Crystal, Space group, System, Method, Remark, Result, observed
Al3PAs2, Imm2, -, LDA, -, total (electronic + ionic) dielectric constant 11.1, -
S2 Se4 Sn2 Ti1, P3m1, +1% [112̄0] uniaxial strain, CHGNet 0.3.0+D3(BJ) (machine-learned potential), -, V/N 22.3 Å³ per atom, -
LiCrRu2, Fm-3m, +1% biaxial strain in the (001) plane, r²SCAN, -, DOS within ~0.2 eV of EF 0.769 states/eV per atom; average electron speed at the Fermi level 3.689 10⁵ m/s; E(ε) − E(0) 1.997 meV per atom; average in-plane stress (σxx + σyy)/2 (tensile > 0) 3.091 GPa, -
Ba3 Ni1 O9 Re2, P6₃/mmc, -, PBE+U, -, max. atomic spin moment ms 1.820 μ_B, -
C1 In2 S1, R3m, -, LDA, without LO-TO splitting, highest optical phonon frequency at Γ 548 1/cm, -
WMoS3Se, -, "sheet, +1.6% uniaxial strain in its plane, at right angles to a shortest lattice vector, other dimensions held", GFN1-xTB (tight binding), -, calculated bandgap energy 1.55 eV, -
GaAl2BAs4, Cm, +0.8% uniaxial strain along [100], SevenNet-l3i5+D3(BJ) (machine-learned potential), -, V/N 20.4 Å³ per atom, -
Co2 Cu3 Ni1, P4/mmm, -, EAM (force field), -, bulk modulus B 146 GPa, -
D022 TaAl3, I4/mmm, at 8 GPa, GGA-PBEsol, -, (ρλ)_c 42.81 10⁻¹⁶ Ω m², -
stishovite (SiO₂), -, +3% [110] uniaxial strain, non-SCC DFTB (tight binding), -, E(ε) − E(0) 12.12 meV per atom; longitudinal stress in uniaxial tension (+) or compression (−) 16.64 GPa, -
Mn1 Te2, Pa3̄, ε_biax = +3% in the (110) plane, GGA-PBE, -, DOS within ~0.4 eV of EF 0.691 states/eV per atom; spin polarisation of the electronic states near the Fermi level -15.09 %; max. atomic spin moment ms 3.495 μ_B; average in-plane stress (σxx + σyy)/2 (tensile > 0) 2.472 GPa, "unstrained Mn1 Te2 (cubic, Pa-3): ordered moment = 5 μB (for Mn, 4.2 K)"
YAlN2, C2/m, -, GGA-PBE, -, calculated minimum direct band gap 2.068 eV, -
BVSi2, R3m, at 8 GPa, GGA-PBE, -, unit-cell parameter a 2.953 Å; lattice constant c 18.85 Å; crystallographic density Dx 4.128 g/cm³; mean distance to the closest neighbouring atom 2.196 Å; shortest bond length from B to its first coordination sphere 2.069 Å; first-shell B bond distance (max.) 2.119 Å, -
C1 N4 Nb3 V2, Amm2, ε_biax = +4.5% in the (010) plane, r²SCAN, -, unit-cell parameter a 2.916 Å; b lattice parameter 2.839 Å; lattice constant c 26.07 Å; crystallographic density Dx 6.905 g/cm³; mean distance to the closest neighbouring atom 2.209 Å; shortest bond length from Nb to its first coordination sphere 2.215 Å, -
InP3, R-3m, at 2 GPa, PET-MAD-S 1.6 (machine-learned potential), -, V/N 19.7 Å³ per atom, InP3 (R-3m) at ambient pressure: volume = 19.79 Å³/atom (diffraction)
Ag2 In1 Mg1, Fm3̄m, constrained to the MgAg₂Cd lattice, LDA, -, DOS within ~0.2 eV of EF 0.192 states/eV per atom; average electron speed at the Fermi level 14.57 10⁵ m/s, -
Mg1 Te1, F4̄3m, P = 3 GPa, GW (G₀W₀@PBE), -, calculated minimum direct band gap 3.929 eV, Mg1 Te1 (F-43m) at ambient pressure: band gap = 3.6 eV
Cd1 Mg1 O4 Zn2, Pm, +2.4% [010] uniaxial strain, PET-OMAD-S (machine-learned potential), -, V/N 12.9 Å³ per atom, -
Al1 B1 Fe3, Pm3̄m, -, LAK, -, DOS within ~0.2 eV of EF 0.844 states/eV per atom; spin polarisation of the electronic states near the Fermi level -71.35 %; max. atomic spin moment ms 2.593 μ_B, -
Al3 Ni2, R3̄m, ε_biax = +3% in the (112̄0) plane, EAM (force field), -, E(ε) − E(0) 9.535 meV per atom; average in-plane stress (σxx + σyy)/2 (tensile > 0) 3.322 GPa, -
Cd2 Mg1 Te4 Zn1, P222₁, -, MACE-MPA-0 (machine-learned potential), -, V/N 34.4 Å³ per atom, -
Hf1 N2 Ti1, P4/mmm, constrained to the HfZrN₂ lattice, PET-MAD-S 1.6 (machine-learned potential), -, bulk modulus B 165 GPa, -
Al5 Ga1 N3 P3, P3m1, -, MACE-MPA-0 (machine-learned potential), -, elastic modulus C44 55.22 GPa; ν_VRH 0.306; empirically predicted hardness HV 7.864 GPa; vL (polycrystal) 7.751 km s⁻¹; transverse wave speed cT in a polycrystalline solid 4.100 km s⁻¹; Debye characteristic temperature from elastic data 551.2 K, -
MgCdW2O8, P2, -, GGA-PBE, -, V/N 12.2 Å³ per atom, -
rutile VO₂, -, -, GGA-PBE, -, D(EF) 0.456 states/eV per atom; spin polarisation of the electronic states near the Fermi level 96.83 %; max. atomic spin moment ms 0.907 μ_B, -
SnGeO2, Cmc21, -, rev-vdW-DF2, -, unit-cell parameter a 4.700 Å; b lattice parameter 4.902 Å; lattice constant c 11.45 Å; crystallographic density Dx 5.621 g/cm³; mean distance to the closest neighbouring atom 1.985 Å, -
As3 Se1 Zr2, P4mm, -, GGA-PBEsol, doubtful: it includes the strain energy of another functional's geometry, ΔHf -1.02 eV per atom, -
orthorhombic PtSi, Pnma, "-2.25% biaxial strain in the (010) plane, other dimensions held", GGA-PBEsol, -, DOS within ~0.2 eV of EF 0.216 states/eV per atom; E(ε) − E(0) 21.60 meV per atom; average in-plane stress (σxx + σyy)/2 (tensile > 0) -10.95 GPa, -
Mg2 Mn2 N1, P4/mmm, +1% [100] uniaxial strain, GGA-PBE, not the ground state, lattice constant c 3.651 Å; crystallographic density Dx 4.117 g/cm³; mean distance to the closest neighbouring atom 2.170 Å; shortest bond length from Mn to its first coordination sphere 1.825 Å; first-shell Mn bond distance (max.) 3.087 Å, -
Ge2 Hf1 O6 Sn1, P4/mmm, -, r²SCAN, -, calculated bandgap energy 1.70 eV, -
Bi4 Ni3, C2/m, ε_biax = +3% in the (001) plane, GGA-PBE, -, DOS within ~0.2 eV of EF 0.535 states/eV per atom; E(ε) − E(0) 10.64 meV per atom; average in-plane stress (σxx + σyy)/2 (tensile > 0) 2.535 GPa, -
Al2 As1 B4 N5, Cm, -, LDA, "doubtful: the cells may differ in a second way, such as a distortion that only some of them made, so their differences needn't come from the stated change", DOS within ~0.4 eV of EF 0.057 states/eV per atom, -